Calculated properties

* MoReS2Se2, freestanding sheet, biaxially strained in plane by +0.8%: DFT-PBE calculated bandgap energy 0.00 eV
* LiNaNb2O6 in R3, +3.6% biaxial (0001) strain at constant perpendicular cell length: HSE06@PBE calculated bandgap energy 4.90 eV
* Fe2P-type Ni2P, using the Mn2P cell parameters: DFT-PBE calculated bandgap energy 0.00 eV [measured: unstrained Ni2P (P-62m): band gap = 0 eV (metallic, no gap)]
* As3Mn2Rh2Sb in Pm: DFT-PBE calculated bandgap energy 0.00 eV
* rhombohedral perovskite KNbO3, under 6 GPa pressure: GW (G0W0 from PBE) calculated bandgap energy 3.08 eV
* Nb2O8TiW in Cm, under 9 GPa pressure: DFT-PBEsol calculated bandgap energy 0.00 eV
* ordered GaAs0.75Sb0.25 in Pmm2: DFT-PBE calculated bandgap energy 0.00 eV [measured: GaAs0.75Sb0.25 (alloy, F-43m): band gap = 1.08 eV (film, 300 K, photoemission)]
* Ga4SSe2Te in P3m1, +3% biaxial (0001) strain at constant perpendicular cell length: hybrid DFT (HSE06) (remark: doubtful: the step to a band edge, which was taken from another method's bands, may not hold here) calculated bandgap energy 0.92 eV
* C3GeSi2 in P63mc, ε_biax = -2.4% in the (11-20) plane: GFN1-xTB (tight binding) calculated bandgap energy 2.33 eV
* ordered Ga1.5Al0.5O3 in Cm, under 4 GPa pressure: PBE+D3 calculated bandgap energy 2.68 eV [measured: Ga1.5Al0.5O3 (alloy, monoclinic beta, C2/m): band gap = 5.15 eV (film, XPS energy loss onset)]
* rhombohedral GeSe: SCAN calculated bandgap energy 0.50 eV [measured: GeSe (Pnma): band gap = 1.2 eV (optical)]
* AlNbO4 in I41/a: DFT (r2SCAN) calculated bandgap energy 3.36 eV
* SnZnS2 in R-3m: B3LYP calculated bandgap energy 2.03 eV
* CGe3Si3Sn in Cm: PBE+D3(BJ) (remark: doubtful: so small a gap may close between the k-points) calculated bandgap energy 0.03 eV
* MoS2TaTe2, freestanding sheet: DFT-PBE calculated bandgap energy 0.00 eV
* Cs2I6Sn in Fm-3m, -1% uniaxial deformation along [111]: GLLB-SC calculated bandgap energy 0.97 eV
* BiNaO2 in P4mm: hybrid DFT (HSE06) calculated bandgap energy 2.04 eV
* CCaNi3 in Pm-3m: DFT-PBE calculated bandgap energy 0.00 eV
* ordered In0.5Ga0.5Te, freestanding sheet: HSE06@PBE calculated bandgap energy 2.03 eV
* HfWO4 in Cmmm: DFT-PBEsol calculated bandgap energy 0.00 eV
* ordered SnS0.5Se0.5 in Pmm2, using the Pb2SSe cell parameters: DFT-PBE calculated bandgap energy 0.00 eV
* CoAuAl3 in P3m1, -1% uniaxial strain along [0001]: DFT-PBE calculated bandgap energy 0.00 eV
* alpha-LiFeO2-type InLiO2, ε_biax = +3.6% in the (001) plane: HSE06@PBE calculated bandgap energy 3.31 eV [measured: unstrained InLiO2 (tetragonal, I41/amd): band gap = 4.0 eV (powder, UV-vis diffuse reflectance)]
* Al3Ta in I4/mmm: optB86b-vdW calculated bandgap energy 0.00 eV